First-principles data

HfC (P6$_{3}$mc) was studied in PBE (remark: doubtful), where its total (electronic + ionic) dielectric constant equals 21.1.

Al5PAs3Sb (R3m) was studied in PBE+D3, where its hole effective mass (harmonic mean over directions) equals 0.288 m0.

Within rev-vdW-DF2, Pb4C3Ge (P3m1) is found to have a calculated density of 8.900 g cm⁻³, an average nearest-neighbor distance of 2.373 Å, a unit-cell parameter a of 3.880 Å, a unit-cell edge length c of 13.42 Å and an average distance from the Pb site to its first coordination shell of 2.343 Å.

Within SevenNet-l3i5+D3(BJ) (machine-learned potential), PbSi$_{5}$C$_{6}$ (P3m1) is found to have a volume of 11.4 Å³/atom.

Within r²SCAN, Pb$_{3}$V$_{2}$O$_{7}$ (I4/mmm) is found to have a volume of 12.7 Å³/atom.

Within r²SCAN, Rb3Ni2O4 (Cc) is found to have a total magnetic moment per atom of 0.00 μ_B/atom.

Within LDA, NiPt (Pm$\bar{3}$m) is found to have a DOS within ~0.2 eV of E$_{F}$ of 1.729 states/eV per atom.

A sheet of SnGeRhVTe6 was studied in optB86b-vdW (remark: doubtful), where its electron work function equals 4.90 eV.

Within SCAN, KCl is found to have a volume of 30.7 Å³/atom. Measurements on KCl (Fm-3m) find a volume of 31.08 Å³/atom (298 K, diffraction).

PbGe$_{2}$SnTe$_{5}$ (P3m1) (-1% isotropic strain within the (0001) plane) was studied in rev-vdW-DF2, where its volume equals 30.0 Å³/atom.

Within LDA, an isolated sheet of GeTe is found to have a hole effective mass (harmonic mean over directions) of 0.091 m0.

Within GFN1-xTB (tight binding), Mo$_{3}$WS$_{5}$Se$_{3}$ (P3m1) (+0.8% isotropic strain within the (0001) plane) (remark: doubtful: it relaxed to a cell whose proportions differ from the given one's by over 8%) is found to have an energy difference ΔE with respect to the unstrained lattice of 1.294 meV atom⁻¹ and an avg. in-plane stress (+ = tension) of 1.420 GPa.

Within PBE, paraelectric LiNbO3 (R-3c) (remark: doubtful: it includes the strain energy of another functional's geometry) is found to have an E$_{f}$ of -2.53 eV per atom. Experimentally, LiNbO3 (rhombohedral, R3c) has a formation enthalpy of -1342 kJ/mol (powder, 298 K, oxide melt solution calorimetry with thermochemical cycle).

Within r²SCAN, ordered In$_{0.75}$Ga$_{0.25}$Te (I422) (-1.5% isotropic strain within the (110) plane) is found to have a strain component in the direction normal to (110) of 0.895 %.

GaAl$_{5}$Sb$_{3}$As$_{3}$ (Pm) was studied in PBEsol, where its volume equals 25.9 Å³/atom.

Sr$_{4}$ZrTi$_{3}$O$_{12}$ (Pmmm) (P = 6 GPa) was studied in PW91, where its calculated minimum direct energy gap equals 2.264 eV.

Within SevenNet-0 (machine-learned potential), tetragonal rutile SnO$_{2}$ is found to have an elastic stiffness coefficient c$_{44}$ of 74.27 GPa and a Voigt-Reuss-Hill Poisson ratio ν$_{VRH}$ of 0.300. In experiments on SnO2 (P42/mnm), the C44 is 103 GPa (single crystal, ultrasonic pulse superposition) and the Poisson's ratio is 0.29 (single crystal, Voigt-Reuss-Hill average of ultrasonic elastic constants).

ordered Cd$_{0.5}$Zn$_{0.5}$S (P3m1) was studied in GW (G0W0 from PBE), where its calculated minimum direct energy gap equals 2.272 eV.

Within r2SCAN0, cubic perovskite TlCdCl$_{3}$ is found to have a calculated minimum direct energy gap of 5.195 eV.

InGa$_{2}$N$_{3}$ (I$\bar{4}$m2) was studied in r2SCAN+D3(BJ) (remark: doubtful), where its total (electronic + ionic) dielectric constant equals 11.2.

gamma-NaFeO$_{2}$ was studied in LDA, where its maximum atom-resolved spin moment equals 3.323 μ_B. When NaFeO2 (β, Pna21) is measured, the ordered moment is 4.2 μB (for Fe, 290 K).

Within r²SCAN, CsCl-type AlNi (+4.5% isotropic strain within the (111) plane) (remark: without LO-TO splitting) is found to have a highest phonon wavenumber at q = 0 (without LO–TO splitting) of 328 cm⁻¹.

2H-AgGaO$_{2}$ (-3.6% biaxial strain in (0001), no Poisson relaxation) was studied in PBE, where its calculated energy gap equals 0.72 eV. Experimentally, unstrained AgGaO2 (3-layer polytype, R-3m) has a band gap of 2.5 eV (powder, diffuse reflectance).

Within LDA, CdPtBr$_{6}$ (R$\bar{3}$m) is found to have a calculated minimum direct energy gap of 0.957 eV.